Simulation summary

Compound & Space group & System & lab value & Functional & Remark & Result \\
\hline
Zr2Si3CGe4 & R3m, no. 160 & - & - & PBEsol & doubtful & mean density of states in a window of roughly ±0.2 eV centred on EF 0.509 states/eV per atom \\
CoNiGeSi & P21/m & -2% biaxial strain in the (010) plane & - & PBE & - & mean density of states in a window of roughly ±0.2 eV centred on EF 0.333 states/eV per atom \\
CrAu4 & I4/m, no. 87 & +1% uniaxial strain along [100] & unstrained CrAu4 (Au4X structure, I4/m): ordered moment 3.2 μB (for Cr, literature magnetic measurement) & PBE & - & mean density of states in a window of roughly ±0.2 eV centred on EF 0.496 states/eV per atom; near-EF spin polarization 28.54 %; max. atomic spin moment ms 3.562 Bohr magnetons; energy relative to the unstrained structure 0.335 meV atom⁻¹; uniaxial stress (+ tensile, − compressive) 0.691 GPa \\
TaNb2CN2 & Imm2, no. 44 & +2% biaxial strain in the (010) plane & - & PBE & - & mean density of states in a window of roughly ±0.2 eV centred on EF 0.289 states/eV per atom; energy relative to the unstrained structure 15.59 meV atom⁻¹; average in-plane stress (σxx + σyy)/2 (tensile > 0) 10.83 GPa \\
Ag3Sb & Pm-3m, no. 221 & - & - & PBE & - & mean density of states in a window of roughly ±0.2 eV centred on EF 0.295 states/eV per atom; mean carrier speed at the Fermi energy 10.64 10⁵ m/s \\
Mo5Ag2 & Fmmm, no. 69 & - & - & TPSS & - & mean density of states in a window of roughly ±0.2 eV centred on EF 0.699 states/eV per atom \\
KMo2AgC2 & P-6m2 & +1.5% uniaxial strain along [0001] & - & RPBE & - & mean density of states in a window of roughly ±0.2 eV centred on EF 0.682 states/eV per atom; energy relative to the unstrained structure 1.815 meV atom⁻¹; uniaxial stress (+ tensile, − compressive) 2.166 GPa \\
RuAg & P6_3/mmc, no. 194 & - & - & PBEsol & - & mean density of states in a window of roughly ±0.2 eV centred on EF 1.462 states/eV per atom; mean carrier speed at the Fermi energy 3.110 10⁵ m/s \\
ZrNb2N3 & Immm, no. 71 & +2.4% biaxial strain in the (100) plane & - & r²SCAN & - & mean density of states in a window of roughly ±0.2 eV centred on EF 0.375 states/eV per atom \\
Fe3Co3Ga2C & P4mm, no. 99 & at 4.5 GPa & - & PBE & - & mean density of states in a window of roughly ±0.2 eV centred on EF 0.673 states/eV per atom; near-EF spin polarization -64.86 %; max. atomic spin moment ms 2.254 Bohr magnetons \\
delta-WN & P-6m2 & - & - & r²SCAN+rVV10 & - & mean density of states in a window of roughly ±0.2 eV centred on EF 0.476 states/eV per atom; mean carrier speed at the Fermi energy 7.549 10⁵ m/s \\
IrPtGe2 & Pmc21 & - & - & r²SCAN & - & mean density of states in a window of roughly ±0.2 eV centred on EF 0.151 states/eV per atom \\
PdFePtNi & Pmmm, no. 47 & - & - & PBE & - & mean density of states in a window of roughly ±0.2 eV centred on EF 0.858 states/eV per atom; near-EF spin polarization -60.68 %; max. atomic spin moment ms 3.160 Bohr magnetons \\
Ni2SSe & P3m1, no. 156 & - & - & rSCAN & - & mean density of states in a window of roughly ±0.2 eV centred on EF 0.883 states/eV per atom; mean carrier speed at the Fermi energy 3.979 10⁵ m/s \\
zinc germanium nitride (ZnGeN2) & P-6m2, no. 187 & - & - & PBE+D3(BJ) & doubtful & mean density of states in a window of roughly ±0.2 eV centred on EF 0.339 states/eV per atom \\
ZrVN2 & R-3m, no. 166 & on the lattice of ZrTiN2 & - & PBEsol & - & mean density of states in a window of roughly ±0.2 eV centred on EF 0.524 states/eV per atom; mean carrier speed at the Fermi energy 4.435 10⁵ m/s \\